DFT results

Compound & Symmetry & System & Functional & Remark & Volume [Å³/atom] & experiment \\
\hline
rhombohedral Ge$_{4}$NiRu & R$\bar{3}$m & ε_[11$\bar{2}$0] = +2%, uniaxial & PET-MAD-S 1.6 (machine-learned potential) & - & 16 & - \\
W2MoSi6 & Fmmm & +1.6% uniaxial strain along [010] & PET-OMAD-S (machine-learned potential) & - & 13 & - \\
monoclinic InPd$_{2}$Sr$_{2}$ & C2/c & - & r²SCAN & - & 26 & volume 25.54 Å³/atom (diffraction) \\
Sn2WMoSe8 & Imm2 & +2.4% uniaxial strain along [001] & r2SCAN+rVV10 & - & 23 & - \\
rhombohedral C$_{8}$MoSi$_{7}$ & R3m & at p = 2 GPa & GFN1-xTB (tight binding) & - & 12 & - \\
orthorhombic Al$_{2}$As$_{3}$In$_{4}$P$_{3}$ & Pmm2 & - & GGA-PBEsol & - & 25 & - \\
4H-ZnS & P63mc & started as P63mc & r²SCAN & - & 20 & volume 19.81 Å³/atom (4-layer polytype, diffraction) \\
orthorhombic CsLuO$_{6}$Zr$_{2}$ & Amm2 & at p = 1.5 GPa & r²SCAN & - & 14 & - \\
rhombohedral CNSi$_{2}$ & R$\bar{3}$m & - & PET-MAD-S 1.6 (machine-learned potential) & - & 9 & - \\
CaPb2Zr3O9 & P4mm & -0.5% biaxial strain in the (001) plane & GGA-PBEsol & - & 14 & - \\
Ru3Co2Cu & Pm & - & GGA-PBE & - & 13 & - \\
SnGe2S3 & P3m1 & - & SevenNet-l3i5 (machine-learned potential) & doubtful: it relaxed to a cell whose proportions differ from the given one's by over 8% & 23 & - \\
Bi2Al4O9 & Pbam & - & r²SCAN & - & 12 & volume 11.87 Å³/atom (diffraction) \\
tetragonal Al$_{3}$Cu & P4/mmm & - & GGA-PBEsol & - & 15 & - \\
tetragonal Ga$_{2}$LiNaTe$_{4}$ & I$\bar{4}$ & - & GGA-PBEsol & - & 32 & - \\
monoclinic Cd$_{2}$HgMgSe$_{4}$ & Cm & - & r²SCAN & - & 28 & - \\